According to PET-MAD-S 1.6 (machine-learned potential), W2Ta3C5 (space group R-3m) (+3% isotropic strain within the (0001) plane) has a mean atomic volume of 11.1 Å^3/atom.
At the PBEsol level, Ga3AsSb2 (space group I-4m2) shows a mean atomic volume of 26.5 Å^3/atom.
At the r2SCANh level, fluorite hafnium(IV) oxide shows a calculated energy gap of 5.15 eV. When HfO2 (phase not stated) is measured, the band gap is 5.8 eV.
At the HSE06@PBE level, rutile SnO2 (space group P42/mnm) shows a calculated energy gap of 2.68 eV. Experiment gives SnO2 (P42/mnm) a band gap of 3.6 eV (n-type).
According to PBEsol, Hg2SSe (space group P3m1) has an E_f of -0.19 eV atom⁻¹.
At the r2SCAN level, BeSrO2 (space group Cmcm) shows an E_f of -2.91 eV atom⁻¹.
At the PBEsol level, a two-dimensional crystal of PbSiCS shows an a of 3.556 Å, a mean nearest-neighbour (NN) spacing of 2.029 Å and a vertical distance between the top and bottom atoms of 3.953 Å.
At the r2SCAN level, TiSiC2 (space group Cm) (at 3 GPa) shows a hole effective mass (harmonic mean over directions) of 0.839 m_e.
At the PBEsol level, Ruddlesden-Popper distrontium stannate (space group I4/mmm) shows a crystallographic density D_x of 5.734 g/cc, a mean nearest-neighbour (NN) spacing of 2.141 Å, an a of 4.064 Å, a lattice constant c of 12.56 Å and a Sn-site bond length averaged over the 6 nearest neighbours of 2.043 Å. Experimentally, Sr2SnO4 (I4/mmm) has a = 4.037, c = 12.53 Å (K2MgF4 type).
At the LDA level, Os2P2NCl (space group Pc) (uniaxial strain ∥ [010]: -2.25%) shows a mean atomic volume of 13.5 Å^3/atom.
At the r2SCAN level, rhombohedral elemental bismuth (space group R-3m) shows a mean atomic volume of 36.6 Å^3/atom. Measurements on it find a volume of 35.38 Å³/atom (diffraction).
According to revTPSS, Zr3CN2 (space group P-3m1) (uniaxial strain ∥ [1-100]: +2.25%) has a density of states within about 0.2 eV of the Fermi energy of 0.291 states/eV per atom.
At the PET-OMat-S (machine-learned potential) level, PdCo2Fe3 (space group P4/mmm) shows an incompressibility of 173 GPa.
At the r2SCAN level, Sc2AlN3 (space group C2/m) shows a hole effective mass (harmonic mean over directions) of 0.434 m_e.
At the LDA level, rock salt aluminium nitride shows a low-frequency dielectric constant of 17.1. Measurements on AlN (wurtzite, P63mc) find a static permittivity of 8.8.
According to HSE06, AlGaMgSe4 (space group I-4) (at 1 GPa) has a calculated E_g (direct) of 3.406 eV.
According to HSE06@PBE, Al2SiO5 (space group Pnnm) (uniaxial strain ∥ [001]: +3%) has a calculated energy gap of 6.62 eV. Experimentally, unstrained Al2SiO5 (andalusite, Pnnm) has a band gap of 9.2 eV (300 K, normal-incidence specular reflectance).
At the PBEsol level, MnCdPI (space group Cm) shows a mean atomic volume of 23.7 Å^3/atom.
According to PBEsol, a sheet of Pt2STe (+1% uniaxial strain along a shortest lattice vector, other dimensions held) has a density of states within about 0.2 eV of the Fermi energy of 0.561 states/eV per atom, a strain energy of 0.410 meV/atom and a σ_2D (uniaxial, tensile positive) of 0.643 N/m.
According to LDA, a two-dimensional crystal of ReSSe has a vacuum work function of 4.50 eV.
At the PBEsol level, Pt (space group Fm-3m) shows an elastic constant C44 of 81.07 GPa, a Voigt-Reuss-Hill Poisson ratio ν_VRH of 0.391, a longitudinal wave speed c_L in a polycrystal of 4.214 km/s, a speed of sound (shear waves, polycrystal) of 1.782 km/s and a Debye characteristic temperature from elastic data of 243.4 K. Measurements on it find a C44 of 77 GPa (fcc), a Poisson's ratio of 0.39 (298 K), a longitudinal speed of sound of 4.08 km/s (ultrasonic), a transverse speed of sound of 1.76 km/s (polycrystal) and a Debye temperature of 230 K (moderate-temperature value).
According to PW91, LiBiZr2Se6 (space group Pmm2) (at 2 GPa) has a calculated energy gap of 0.34 eV.
At the PBE+U level, Na4Ag2Co3O6 (space group C2/c) shows a highest spin magnetic moment among all atomic sites of 2.630 μ_B.
At the LDA level, GaB2N2P (space group P3m1) (at 15 GPa) shows a minimum optical phonon frequency ω_min at the Γ point (imaginary modes negative) of 149.1 cm^-1.